Simulation summary

Compound & Space group & experiment & Theory & Remark & Result \\
\hline
Ta2Ti3CN4 & Cm & - & DFT (PBEsol) & - & enthalpy of formation -1.23 eV/atom \\
LiCuClBr & No. 160 & - & DFT (PBE) & without LO-TO splitting & highest phonon wavenumber at q = 0 (without LO–TO splitting) 300 cm⁻¹ \\
La2NiO4 & No. 69 & La2NiO4 (Cmce): volume 13.44 Å³/atom (diffraction) & DFT (PBE) & - & volume 13.6 Å³/atom \\
CrZrCN & No. 123 & - & DFT (PBEsol) & - & density 6.631 g cm⁻³; ⟨dNN⟩ 2.181 Å; lattice parameter a 3.085 Å; unit-cell edge length c 4.454 Å; mean distance between the zirconium site and the 6 closest atoms 2.196 Å \\